Computed values

[PET-OMAD-S (machine-learned potential)] rhombohedral In4NP3 [R3m, No. 160], +3% biaxial strain in the (0001) plane: cell volume per atom = 23.8 Å3/atom
[optPBE-vdW] B6O [R-3m], at 2 GPa: cell volume per atom = 7.4 Å3/atom; vs experiment: B6O (R-3m) at ambient pressure: volume 7.34 Å³/atom (diffraction)
[r2SCAN] trigonal SnGe3Si8 [P3m1, No. 156]: cell volume per atom = 21.8 Å3/atom
[MACE-MPA-0+D3(BJ) (machine-learned potential)] hexagonal cesium orthoborate (Cs3BO3) [P63/m, No. 176]: cell volume per atom = 29.0 Å3/atom
[r2SCAN] L12 CrPt3 [Pm-3m, No. 221]: cell volume per atom = 14.8 Å3/atom; vs experiment: volume 14.52 Å³/atom (diffraction)
[r2SCAN] SrSnV2O8 [P-3m1], -3% biaxial strain in the (11-20) plane: cell volume per atom = 14.8 Å3/atom
[PBEsol] rhombohedral Mg2LaNbO6 [R3, No. 146]: cell volume per atom = 11.9 Å3/atom
[HSE06] hexagonal MgZr3 [P-6m2, No. 187]: cell volume per atom = 23.4 Å3/atom
[TM] trigonal NbMoN [P31m, No. 157]: cell volume per atom = 12.8 Å3/atom
[LDA] tetragonal Cs2SeI4 [I4/mmm, No. 139]: cell volume per atom = 45.7 Å3/atom
[HSE06] tetragonal Li2GaF5 [P4/mmm, No. 123]: cell volume per atom = 13.8 Å3/atom
[PET-MAD-S 1.6 (machine-learned potential)] tetragonal InAl2N3 [I-4m2, No. 119]: cell volume per atom = 12.0 Å3/atom
[HSE06] cubic In4Ni4Bi3Sb [P-43m, No. 215]: cell volume per atom = 21.1 Å3/atom
[PET-OMat-S (machine-learned potential)] gamma′-trinickel aluminide, +2% uniaxial strain along [001]: cell volume per atom = 11.3 Å3/atom
[SevenNet-0 (machine-learned potential)] orthorhombic CsInBr3 [Imm2, No. 44], -4.5% biaxial strain in the (001) plane: cell volume per atom = 45.3 Å3/atom
[bond-order (force field)] zinc telluride (ZnTe), +1.2% uniaxial strain along [001]: cell volume per atom = 27.5 Å3/atom; vs experiment: unstrained ZnTe (F-43m): volume 28.08 Å³/atom (diffraction)
[PBEsol] SiGeO4 [P2/c]: cell volume per atom = 8.4 Å3/atom
[r2SCAN] rhombohedral ordered Hg0.2Zn0.8Te [R3m, No. 160], at 0.5 GPa: cell volume per atom = 29.6 Å3/atom
[HSE06] cubic manganese aluminum (MnAl) [Pm-3m, No. 221], +1.6% biaxial strain in the (110) plane: cell volume per atom = 15.3 Å3/atom
[r2SCAN] tetragonal Pd5Ag [P4/mmm, No. 123]: cell volume per atom = 15.3 Å3/atom
[r2SCAN] orthorhombic ordered RbI0.5Cl0.5 [Amm2, No. 38]: cell volume per atom = 43.1 Å3/atom
[HSE06] orthorhombic Y2PdSi [Amm2, No. 38]: cell volume per atom = 22.5 Å3/atom
[MACE-MPA-0 (machine-learned potential)] orthorhombic TiNbWCu [Pmmm, No. 47]: cell volume per atom = 15.5 Å3/atom
[PET-MAD-S 1.6 (machine-learned potential)] tetragonal Al3P2As [I-4m2, No. 119], at 3 GPa: cell volume per atom = 20.5 Å3/atom